Calculated properties

[r2SCAN+D3(BJ)] AuO₂F₆ in P1̄, at a pressure of 1 GPa: V/N = 12.5 Å³/atom; vs measured: AuO2F6 (P-1) at ambient pressure: volume 13.27 Å³/atom (diffraction)
[r2SCAN] WMoRu₂ in P4/mmm (remark: doubtful): phonon-induced electrical resistivity parallel to the basal plane at room temperature = 15.53 uOhm cm, ρ_ph(300 K) along c = 20.57 uOhm cm, electron-phonon coupling constant λ = 1.127, mean free path of electrons at room temperature = 3.518 nm
[HSE06+D3(BJ)] InNH2 in P3m1: theoretical lowest direct band-gap energy E_dir = 3.110 eV
[r2SCAN+rVV10] NaHSe in I4mm (remark: doubtful): hole eff. mass (directional harmonic avg.) = 0.699 m0
[PBEsol] PbSiGe2 in Pmm2: K_0 = 56 GPa
[TASK] CaAlGaTe₄ in Ama2: hole eff. mass (directional harmonic avg.) = 0.498 m0
[HSEsol] LuAsO4 in I41/amd, at 6 GPa: theoretical bandgap = 6.11 eV
[r2SCAN] 2H-YCuO₂, +1.6% (101̄0) biaxial strain: theoretical bandgap = 2.86 eV; vs measured: unstrained YCuO2 (phase not stated): optical gap 3.5 eV
[PET-OMat-S+D3(BJ) (machine-learned potential)] Hg2TeS in P-4m2: mixing enthalpy with respect to F4̄3m HgTe and F4̄3m HgS = 21.41 meV per atom
[HSE06+BSE] KO2Cl in Cmcm: E_b (lowest direct exciton) = 3.316 eV, energy of the lowest optically active exciton = 3.630 eV
[SG4] Pt4SeS3 in I-42m: electron effective mass = 1.01 m0
[r2SCAN] AgGa₂Ge in P4/mmm, at the lattice parameters of MgGa₂Ge (remark: doubtful: it relaxed to a cell whose proportions differ from the given one's by over 8%): near-Fermi-level density of states (DOS, window half-width ≈ 0.2 eV) = 0.320 states/eV per atom, average band velocity magnitude at E_F = 11.54 10⁵ m/s, isotropically averaged Drude plasma energy = 9.251 eV, Drude ħω_p (ab-plane component) = 9.230 eV, Drude plasma energy ħω_p along the c axis = 9.293 eV, direction-averaged resistivity scaling figure of merit (ρ_0λ) = 7.796 10⁻¹⁶ Ω m²
[r2SCAN] SrLa₂Au in P4mm: theoretical bandgap = 0.00 eV
[PET-OMAD-S (machine-learned potential)] Ti6Zn2As in P-62m: V/N = 15.8 Å³/atom
[r2SCAN] Ba2BiTaO6 in R-3: formation energy = -2.77 eV/atom
[MACE-MPA-0 (machine-learned potential)] TaWSi₂C₄ in P3m1: formation energy = 0.01 eV/atom
[HSE06] InAsS₄ in I4̄: theoretical bandgap = 3.08 eV
[PBEsol] MgZnHg₄Se₄Te₂ in Cm, at a pressure of 4 GPa: V/N = 27.0 Å³/atom
[revPBE0] Pb₄CdS₅ in R3̄m: theoretical bandgap = 1.76 eV
[HSE06+D3] Ga2TeSe in P-6m2, -2.4% uniaxial strain along [11-20]: unit cell dimension c = 16.80 Å, density = 5.224 g cm⁻³, mean nearest-neighbor separation = 2.498 Å, shortest Se–neighbor distance in the first coordination shell = 2.489 Å, first-shell Se bond distance (max.) = 2.514 Å, average lateral strain = 0.645 %
[r2SCAN] Al₄NP₂Bi in P4̄m2: minimum optical phonon frequency ω_min at the Γ point (imaginary modes negative) = 51.71 cm⁻¹
[LDA] RhAl₃ in P4/nmm: near-Fermi-level density of states (DOS, window half-width ≈ 0.2 eV) = 0.425 states/eV per atom
[HSE06] chalcopyrite CdSnP₂: theoretical bandgap = 1.17 eV; vs measured: band gap 1.23 eV (77 K, direct, A transition, photoluminescence)
[LDA] Mg₂Rh₆C in Fm3̄m: near-Fermi-level density of states (DOS, window half-width ≈ 0.2 eV) = 0.675 states/eV per atom
[HSE06] Cd5Se3Te2 in Imm2 (remark: without LO-TO splitting): highest phonon wavenumber at q = 0 (without LO–TO splitting) = 188 cm⁻¹
[PBEsol] Mg₂TeSe in P4/nmm, superlattice, 2/2 stacking (remark: doubtful): average electronic part of the relative permittivity = 7.807, isotropically averaged refractive index n(λ → ∞) = 2.794
[MS-B86bl] In₄PAs₂Sb in P4̄m2: V/N = 29.8 Å³/atom
[rMS-RPBEl] Ag₂InBS₄ in I4̄: theoretical lowest direct band-gap energy E_dir = 1.504 eV
[MACE-MPA-0 (machine-learned potential)] In₂Ga₃P₃TeSe₂ in Pmm2: K_0 = 48 GPa
[PBEsol] Cd4PbS5 in I4/mmm: elastic constant C33 = 146.1 GPa, elastic constant C44 = 28.68 GPa, VRH Poisson's ratio = 0.300, polycrystalline longitudinal elastic wave velocity v_l = 4.317 km s⁻¹, transverse acoustic velocity v_T in polycrystalline form = 2.307 km s⁻¹, Debye temperature Θ_D from the average sound velocity = 278.5 K
[r2SCAN] RbK₂I₃ in P3̄m1: hole eff. mass (directional harmonic avg.) = 1.148 m0
[HSE06] MgCu₂SiS₄ in I4̄2m, +2.25% (001) biaxial strain, out-of-plane dimension fixed: theoretical bandgap = 2.75 eV; vs measured: unstrained MgCu2SiS4 (orthorhombic, Pmn21): band gap 3.2 eV